Simulation summary

- orthorhombic Cs1 K1 Sb3 (#69), Rb incorporated on the K sublattice, 1 of 6 replaced: HSE06 calculated widest gap near the Fermi level 0.326 eV, calculated gap between filled and empty levels 0.326 eV
- rhombohedral LaBi₂AlO₆ (R3), Sc at the La position (Sc_La), on 1 of 4 sublattice sites: DD-r²SCANH calculated widest gap near the Fermi level 4.361 eV, calculated gap between filled and empty levels 4.361 eV
- TiO₂-II (Pbcn), Ag at the Ti position (Ag_Ti), on 1 of 8 sublattice sites: HSE06 calculated widest gap near the Fermi level 1.843 eV, calculated gap between filled and empty levels 1.046 eV, net spin moment of the cell 1 μB, largest spin moment on one atom 0.359 μB; vs measured: TiO2 (Pbcn): band gap = 3.18 eV (powder, nanostructure, valence-loss EELS and UV-VIS diffuse reflectance)
- Y2ScN3 (Cmc21), neutral H interstitial, 36-atom cell: LDA calculated widest gap near the Fermi level 0.575 eV, calculated gap between filled and empty levels 0.000 eV
- hexagonal K₄Na₂AsBi (P6̄m2), Se at the Bi position (Se_Bi), on 1 of 4 sublattice sites: HSE06 calculated widest gap near the Fermi level 0.308 eV, calculated gap between filled and empty levels 0.000 eV
- Cd5ZnSe3Te3 (P3m1), neutral Se-on-Te antisite (site 1 of 3), 36-atom cell: PBEsol+D3 calculated widest gap near the Fermi level 0.228 eV, calculated gap between filled and empty levels 0.228 eV
- orthorhombic SnAl₂O₄ (Ama2): HSE06 calculated widest gap near the Fermi level 4.668 eV, calculated gap between filled and empty levels 4.668 eV
- MgZrTiO5 (Cm): HSE06 calculated widest gap near the Fermi level 4.715 eV, calculated gap between filled and empty levels 4.715 eV